DFT results

| Compound | Space group | Case | Method | Volume per atom [Å³ per atom] | experiment |
|---|---|---|---|---|---|
| ordered In0.5Al0.5P | P-4m2, #115 | -0.5% strain applied along the [001] axis | PBEsol+D3(BJ) | 22.5 | - |
| beta-tin nitride | - | -1.5% strain applied along the [0001] axis | PBE | 17.0 | - |
| cubic germanium monosulfide | Fm-3m, #225 | - | PBEsol | 19.0 | GeS (Pnma): volume 20.54 Å³/atom (diffraction) |
| rutile tin dioxide | - | under 5 GPa pressure | r2SCAN | 11.8 | SnO2 (P42/mnm) at ambient pressure: volume 11.91 Å³/atom (diffraction) |
| PbSi2C2Sn | Imm2, #44 | - | PBEsol | 17.0 | - |
| Zn2MgO3 | Cmc21, #36 | Cmc21-ordered, unlike-pair fraction 56% | rigid-ion Morse (force field) | 11.8 | - |
| Ni7PdSi8 | Pm, #6 | (010)-plane biaxial strain: +1% | PBE | 12.6 | - |
| GeSi3O8 | C2 | -0.75% biaxial strain in the (001) plane | SevenNet-0+D3(BJ) (machine-learned potential) | 13.8 | - |